Computed values

Q: What does DFT (PBEsol) give for the (0001) surface plane of Ge2Nb in P6_422 (6.8 Å film)?
A: The WF is 4.22 eV.

Task: estimate the r2SCAN meta-GGA result for the (1 1 0) surface plane of Bi2Pd in Fm-3m (14.3 Å film).
Answer: calculated band gap 0.00 eV
Measurements on bulk Bi2Pd (C2/m) find a band gap of 0 eV (a metal, no gap).

Q: What does mBJ give for Se substituting for P (next to 4 Al) in InGaAl2P4 in P2221 (1 in 16)?
A: The calculated widest DOS gap near the Fermi level E_F is 2.034 eV and the calculated energy gap between occupied and unoccupied states is 0.000 eV.

Task: estimate the DFT (PBEsol) result for the (11-20) surface plane of Ni4Sn2YZn in R-3m (8.4 Å film).
Answer: calculated band gap 0.00 eV

Task: estimate the LAK result for a neutral Hf-on-Mg antisite in MgHfPd2 in P63/mmc (32-atom cell).
Answer: mean density of states in a window of roughly ±0.4 eV centred on E_F 0.567 states/eV per atom

Task: estimate the HISS result for a sheet of Br2OV in Immm (1 layer).
Answer: magnetic moment per atom 0.25 μB/atom

Q: What does BEEF-vdW give for neutral v_Sr in Ag5Ga3Sr2 in P-4m2 (30-atom cell, from the pure elements) (remark: doubtful: it includes the strain energy of another functional's geometry)?
A: The formation energy E_f is 2.60 eV.

Task: estimate the r2SCAN meta-GGA result for Cu_Mg in Ca2MgO3 in P-3m1 (1 in 4).
Answer: cell length a 3.263 angstrom, unit cell dimension c 7.953 angstrom, doped-site bond distance d_avg, averaged over the 6 nearest neighbours 2.240 angstrom and volume change per atom -0.210 %